Computed values

crystal, space group, experimental value, theory, remark, result
monoclinic Ru2La8C, C2/m, -, r2SCAN meta-GGA, -, resistivity–mean free path product along the worst axis 43.3 ×10⁻¹⁶ Ω m²; current spin polarization -13 %
monoclinic SnAg5, C2, -, r2SCAN meta-GGA, -, distance between nearest silver atoms 2.93 Å; d_NN(Ag–Sn) 2.95 Å
C12H16O5, P-1, -, HSE06 hybrid DFT, -, calculated minimum vertical gap between the valence and conduction bands 5.29 eV; calculated band gap with SOC 5.27 eV
rhombohedral Zn15Mg2Sc2, R-3m, -, r2SCAN meta-GGA, -, volume per atom 15.5 Å3/atom
double hexagonal close-packed cerium metal, -, "Ce (Fm-3m): longitudinal speed of sound 2.295 km/s (polycrystal, ultrasonic pulse overlap), transverse speed of sound 1230 m/s, Debye temperature 135 K (from elastic constants, sound velocity)", r2SCAN meta-GGA, "metallic, and in good metals electrons carry most of the heat", bulk-to-shear modulus ratio 1.31; longitudinal sound velocity v_L 2.87 km/s; transverse elastic wave velocity v_t 1.77 km/s; Debye sound velocity v_D 1.95 km/s; Debye temperature 196 K; lower limit of lattice thermal conductivity 0.41 W/mK
Sr2Rh4Sn3As, P-4m2, -, r2SCAN meta-GGA, -, rhodium 4d occupation number per atom 8.5; centroid of the occupied Rh 4d PDOS (E_F = 0) -2.43 eV; tin 5s occupation number per atom 1.5; centroid of the occupied Sn 5s PDOS (E_F = 0) -7.89 eV; tin 5p occupation number per atom 2.8; centroid of the occupied Sn 5p PDOS (E_F = 0) -3.04 eV
tetragonal BiLaCaSrO6, P-4n2, -, r2SCAN meta-GGA, -, bismuth 6p occupation number per atom 1.1; Bi 6p-band center vs. VBM (occupied states) -3.50 eV; oxygen 2p occupation number per atom 5.1; O 2p-band center vs. VBM (occupied states) -1.41 eV
orthorhombic La3GeC, Pmc21, -, r2SCAN meta-GGA, -, formation enthalpy -0.50 eV per atom